Computed values

* Si₄TiV(001) slab (P2/c), film thickness 8.1 Å: PBE E_surf 2.27 J/m^2
* Al₂CoCu(110) slab (P4/mmm), film thickness 10.1 Å: LDA (remark: doubtful) WF 4.98 eV
* GePt₄Si₃ (Pm): PBEsol a 5.619 Å, unit-cell edge length b 3.633 Å, cell length c 5.964 Å
* BiNa₂O₁₂SbSr₆ (R-3): PBE (remark: doubtful) hole effective mass m_h* harmonically averaged over directions 2.521 mₑ
* Nb2WCN2 (Amm2): PET-OMat-S (machine-learned potential) atomic volume 11.0 Å³ per atom
* CdMgS₂(11-20) slab (R-3m), film thickness 3.8 Å: PBE E_vac − E_VBM 5.66 eV
* fcc lanthanum (Fm-3m): PBE density of states N(E) averaged over approximately E_F ± 0.2 eV 1.940 states/eV per atom, ⟨v_F⟩ 4.104 10⁵ m/s
* LaPd₂Sb₂(100) slab (P4/nmm), film thickness 4.6 Å: PET-OMat-S (machine-learned potential) E_surf 0.59 J/m^2
* Hf₃Se₅Te (R3), two-dimensional crystal, 2 layers thick: r2SCAN+rVV10 CBM effective mass 0.33 mₑ
* ilmenite-type manganese metagermanate: PBEsol maximum local spin moment 4.377 μB; vs experimental value: ordered moment 4.6 μB (for Mn, at 4.2 K, by neutron diffraction, on a powder)
* half-Heusler DyNiSb(110) slab, film thickness 4.4 Å: PBEsol E_surf 1.19 J/m^2
* fcc elemental silver(111) slab, film thickness 7.2 Å: LDA (remark: doubtful: the differences between the cells may be largely numerical noise or rounding) density of states N(E) averaged over approximately E_F ± 0.2 eV 0.310 states/eV per atom
* cubic Cu₅Lu, neutral vacancy on the copper sublattice (VCu) (6-fold site), simulation box of 24 atoms: PBE density of states N(E) averaged over approximately E_F ± 0.4 eV 0.481 states/eV per atom
* cubic bismuth pyrostannate: PBE a 10.75 Å, density 8.206 g/cc, average distance from each atom to its closest neighbor 2.159 Å, average distance from Sn to its 6 nearest neighbors 2.095 Å
* Ba₂O₆TiZr (Fm-3m), neutral vacancy on the zirconium sublattice (VZr), simulation box of 40 atoms: r²SCAN (remark: doubtful: the moment doesn't fit the electron count, so bands are partly filled on this k-mesh) total spin magnetic moment of the cell 3.333 μB, maximum local spin moment 0.394 μB
* ScTaO4 (Cmmm), W substituting for Ta, under -3% of biaxial strain in the (100) plane ({110} on the underlying tetragonal axes), 1 in 4: PBEsol a 6.646 Å, unit-cell edge length b 6.723 Å, cell length c 3.019 Å, avg. dopant–NN distance (6 neighbors) 1.953 Å, change in average atomic volume -0.160 %
* Al₄BaHf (F-43m): WC density of states N(E) averaged over approximately E_F ± 0.4 eV 0.604 states/eV per atom
* Hg₂S₄SeZn₃(11-20) slab (R3m), film thickness 7.9 Å: PBE (remark: doubtful: it includes the strain energy of another functional's geometry) E_surf 0.26 J/m^2
* CdMnSSe (R3m): SevenNet-l3i5 (machine-learned potential) (remark: not the ground state) bulk modulus 66 GPa
* molybdenum ditelluride (MoTe₂), two-dimensional crystal: PBEsol density of states N(E) averaged over approximately E_F ± 0.4 eV 0.303 states/eV per atom
* GaIn₃P₃Sb (R3m): r²SCAN calculated largest spacing between adjacent energy levels near the Fermi level 0.407 eV, calculated highest occupied to lowest unoccupied eigenvalue gap 0.407 eV
* gallium(II) telluride (GaTe) (R3m), two-dimensional crystal, layer number N = 1: PBE+D3(BJ) average distance from each atom to its closest neighbor 2.562 Å, distance between the outermost atomic planes 5.014 Å, a 4.076 Å
* GeNiPdSi (Pm): PBEsol atomic volume 13.9 Å³ per atom
* metallic lead (Pb), film with its surfaces parallel to the (0001) planes, thickness: approx. 15 Å: PW91 density of states N(E) averaged over approximately E_F ± 0.2 eV 0.703 states/eV per atom